Computed values

C₅H₈F₄N₂O [C2/c, #15] (at a pressure of 1 GPa) was studied in PET-OMat-S+D3(BJ) (machine-learned potential), where its volume per atom equals 8 Å^3/atom. When C5H8F4N2O (C2/c) at ambient pressure is measured, the volume is 9.04 Å³/atom (93 K, diffraction).
ordered NbSe₀.₅S₀.₅ [Pmm2, #25] (ordered Pmm2 structure with 50% unlike-atom pairs) was studied in r2SCAN, where its D(E) averaged from about 0.4 eV below to about 0.4 eV above E_F equals 0.574 states/eV per atom and its E − E(Pmm2 order, 25% unlike pairs) equals -31.75 meV per atom.
Within PBEsol, In₂Co₃Pd₂ [C2/m, #12] (remark: without LO-TO splitting) is found to have a highest phonon wavenumber at q = 0 (without LO–TO splitting) of 251 cm⁻¹.
V11Fe [Immm] was studied in HSE06, where its calculated VBM–CBM gap equals 0.0 eV.